Simulation summary

## SnPdSc in P-62c, hexagonal
r2SCAN results
average volume per atom: 19 A^3/atom

## Al2CoMn in Fm-3m, cubic, spin-restricted
r2SCAN results
average volume per atom: 12 A^3/atom

## Eu2HoTaO6 in P21/c
r2SCAN results
average volume per atom: 14 A^3/atom

## SnAg2Se2S in Cmc2_1, orthorhombic
r2SCAN results
average volume per atom: 27 A^3/atom

## Ti3MnCu4Nd4Ba4O22 in P4mm, tetragonal
r2SCAN+U results
average volume per atom: 13 A^3/atom

## VNbB3 in Cmcm, orthorhombic
r2SCAN results
average volume per atom: 9 A^3/atom

## SrSiN2 in Cmce, orthorhombic
r2SCAN results
average volume per atom: 14 A^3/atom
experiment: SrSiN2 (P21/c): volume = 13.71 Å³/atom (150 K, diffraction)

## Cr3Si-type PtTi3
OFR2 results
average volume per atom: 16 A^3/atom
experiment: volume = 15.91 Å³/atom (diffraction)